DFT results

Formula	Space group	System	Method	Remark	Result	expt.
Co3Pt2Al3	#166	lattice parameters set to Co3Pt2Ni3 values	r2SCAN	-	density of states within about 0.2 eV of the Fermi level 0.357 states/eV per atom; spin polarisation near the Fermi level -20.53 %; largest spin moment on one atom 1.880 μB	-
Mg3Y3CuSi2	#189	-	r2SCAN	-	density of states within about 0.2 eV of the Fermi level 0.259 states/eV per atom; shear modulus (Hill average) 54.84 GPa; Young's modulus (Hill average) 132.1 GPa; elastic constant C11 137.0 GPa; elastic constant C12 29.38 GPa; elastic constant C13 54.74 GPa	-
Y2Ni8SiGe	#71	+2% biaxial (001) strain at constant perpendicular cell length	PBEsol	-	density of states within about 0.4 eV of the Fermi level 0.675 states/eV per atom; energy relative to the unstrained cell 12.16 meV/atom; mean in-plane stress, positive in tension 6.943 GPa	-
Y3Ni4As4	#71	-	PET-OMat-S (machine-learned potential)	-	bulk modulus 108 GPa	-
Sc5HfMn4	#123	-	vdW-DF-cx	-	density of states within about 0.2 eV of the Fermi level 1.775 states/eV per atom; spin polarisation near the Fermi level -54.75 %; largest spin moment on one atom 3.152 μB	-
Ga5NPAs3	#1	P1 configuration, 45% heteroatomic pairs	PET-OMat-S (machine-learned potential)	-	longitudinal speed of sound in a polycrystal 5.149 km/s; transverse speed of sound in a polycrystal 3.042 km/s; elastic Debye temperature 367.9 K	-
Be2CuInTe4	#121	-	PBEsol	-	bulk modulus 55 GPa	-
MgCdZnHgTe4	#25	-	PBEsol	-	lowest optical phonon at the zone centre (negative if imaginary) 23.93 cm⁻¹	-
monoclinic Ga2S3	#9	under biaxial strain of +1.2% in the (001) plane	PBEsol	-	volume 22.0 Å³ per atom	unstrained Ga2S3 (Cc): volume = 21.34 Å³/atom (294 K, diffraction)
InGaAlTe4	#113	P-4 configuration, 33% heteroatomic pairs	HSE06	doubtful: it includes the strain energy of another functional's geometry	energy of formation -0.38 eV per atom	-
Ca6AlSnO2	#225	under biaxial strain of +3% in the (001) plane	r2SCAN	-	density 3.000 g/cm³; mean distance to the nearest neighbour 2.614 Å; shortest distance from Sn to its first shell of neighbours 3.415 Å; longest distance from Sn to its first shell of neighbours 3.515 Å; strain normal to the (001) plane -2.962 %	-
BaAg2CuF8	#82	pressurized to 15 GPa	PBEsol	-	volume 11.8 Å³ per atom	-
Ga3Al4P6As	#160	under biaxial strain of +3.6% in the (0001) plane	MACE-MPA-0 (machine-learned potential)	-	volume 22.2 Å³ per atom	-
CsRbNiCl5	#44	-	HSE06	-	net moment 0.12 μB per atom	-
CsLuCl2Br2	#160	-	r2SCAN	-	hole mass (harmonic mean over directions) 1.907 m_e	-
Y2SnN	#194	-	PBEsol	-	density of states within about 0.2 eV of the Fermi level 0.297 states/eV per atom; shear modulus (Hill average) 63.71 GPa; Young's modulus (Hill average) 157.9 GPa; elastic constant C11 180.3 GPa; elastic constant C12 55.31 GPa; elastic constant C13 60.22 GPa	-